Calculated properties

Within r2SCAN+U+rVV10, a neutral O vacancy in orthorhombic Nb<sub>2</sub>Ni<sub>4</sub>O<sub>9</sub> (space group Pbcn) is found to have a M<sub>tot</sub>(with vacancy) − M<sub>tot</sub>(pristine) of 0.00 μ_B.

Ti<sub>7</sub>RhZn<sub>8</sub>N<sub>16</sub> (space group P1) was studied in r2SCAN (remark: the magnetic order is undecided), where its max. atomic moment equals 0.39 μ_B, its magnetization equals 0.03 T and its energy gain of the FM state over the most stable alternative spin configuration equals -1 meV per magnetic atom.

The (210) surface of NiPdTe (space group Pnma) was studied in r2SCAN (remark: on (210), with the saddle 0.02 eV below the gas), where its DFT-r2SCAN reaction barrier for H<sub>2</sub>S dissociation starting from the free molecule and clean surface equals 0.00 eV.

Within r2SCAN, the In<sub>2</sub>Sc<sub>4</sub>O<sub>9</sub>(0001) surface (space group P-3c1) is found to have a surface energy of 1.54 J/m^2.

NpPd8 (space group I4/mmm) was studied in r2SCAN, where its crystal density equals 12.52 g/cm^3, its formation energy with respect to competing phases equals -24 meV atom⁻¹, its cohesive energy equals 4.51 eV atom⁻¹ and its density of states at the Fermi energy equals 0.62 per eV per atom.

Within DD-RSH-CAM, as a correction to r2SCAN, the ordered MgTe<sub>0.25</sub>Se<sub>0.75</sub>(10-116) surface (space group R3m) is found to have an electron affinity (EA) from the DD-RSH-CAM hybrid functional of 3.05 eV and an IP (DD-RSH-CAM, most stable surface) of 6.27 eV.

the AlY<sub>3</sub>(100) surface (space group Pm-3m) was studied in r2SCAN, where its surface energy equals 1.00 J/m^2.

Ga<sub>2</sub>TeS<sub>2</sub> (space group Cc) was studied in r2SCAN+rVV10, where its B<sub>0</sub> equals 38 GPa.

Bi<sub>7</sub>Lu<sub>8</sub>TeO<sub>32</sub> (space group C2) was studied in HSE06, where its calculated energy gap equals 0.00 eV.

Within r2SCAN, Ca13Ir2 (space group P-1) is found to have a formation energy from the elements of -0.17 eV atom⁻¹.

Within r2SCAN, the C40 tantalum disilicide(11-20) surface (space group P6<sub>2</sub>22) is found to have a surface energy of 2.28 J/m^2.

Ca2Ni6P3 (space group P-62m) was studied in r2SCAN, where its crystal density equals 5.67 g/cm^3, its formation energy with respect to competing phases equals 53 meV atom⁻¹, its cohesive energy equals 4.54 eV atom⁻¹ and its density of states at the Fermi energy equals 0.40 per eV per atom.

Within HSE06, K2ZnSe2 (space group Ibam) is found to have a calculated smallest direct gap of 3.30 eV. Experiment gives it a band gap of 3.4 eV (powder, diffuse reflectance).

Ni<sub>5</sub>Si<sub>2</sub> (space group P4/mmm) was studied in r2SCAN, where its B<sub>0</sub> equals 215 GPa.

Within r2SCAN+rVV10, CdHg<sub>2</sub>Se<sub>2</sub>S (space group P3m1) is found to have a volume per atom of 27.6 Å³/atom.

the TiGa<sub>4</sub>O<sub>8</sub>(20-1) surface (space group C2/m) was studied in r2SCAN, where its ΔE<sub>ads</sub>(H<sub>2</sub>O) at a metal/metalloid cation site equals -1.34 eV, its ΔE<sub>ads</sub>(NH<sub>3</sub>) at a metal/metalloid cation site equals -1.51 eV and its ΔΔE_ads(H<sub>2</sub>O − NH<sub>3</sub>) at a metal/metalloid ion site equals 0.16 eV.

Within r2SCAN+rVV10, InCaSb (space group Cmcm) is found to have a G of 28 GPa and a Young modulus of 68 GPa.

Within DD-r2SCANH with spin-orbit coupling, zinc-blende cadmium sulfide is found to have a bandgap difference (lowest direct − fundamental, DD-r2SCANH) of 0.00 eV.

Within r2SCAN+rVV10, Sc3InS6 (space group R3) is found to have a formation energy from the elements of -1.82 eV atom⁻¹.

V<sub>2</sub>Se (space group P4/nmm) was studied in r2SCAN+rVV10, where its formation energy from the elements equals -0.54 eV atom⁻¹.

Within r2SCAN, YMn2C2 (space group Fddd) is found to have a G of 75 GPa and a Young modulus of 190 GPa.

Within r2SCAN, Al<sub>8</sub>Fe<sub>4</sub>Np (space group I4/mmm) (remark: the magnetic order is undecided) is found to have a total magnetic moment per atom of 0.28 Bohr magnetons per atom.

NbMoBN (space group Cmcm) was studied in r2SCAN, where its volume per atom equals 10.5 Å³/atom.

Within r2SCAN+rVV10, ordered GeTe<sub>0.25</sub>Se<sub>0.75</sub> (space group Pmn2<sub>1</sub>) is found to have a volume per atom of 24.2 Å³/atom.